formula; symmetry; case; experiment; functional; volume [Å³/atom]
ZnIn2Se4; I-4; +2.25% biaxial strain in the (001) plane; unstrained ZnIn2Se4 (I-4): volume 26.60 Å³/atom (diffraction); r2SCAN; 28.0
tetragonal Cr2NbTiC2; P4mm; -; -; PBEsol; 11.0
galena (PbS); -; -; volume 26.15 Å³/atom (diffraction); PBE; 27.1
trigonal In2CdSiO4; P-3m1; -; -; r²SCAN+rVV10; 14.4
hexagonal MoNbN2Br2; P-6m2; -; -; PET-OMat-S (machine-learned potential); 16.5
Zr5CN4; C2/m; +2% biaxial strain in the (001) plane; -; PBEsol; 12.4
anti-Ruddlesden–Popper Bi2Ca4O; -; -; -; LDA; 24.9
B2 MgLa; -; (110)-plane biaxial strain: +0.5%; unstrained MgLa (Pm-3m): volume 31.17 Å³/atom (diffraction); PBE; 31.4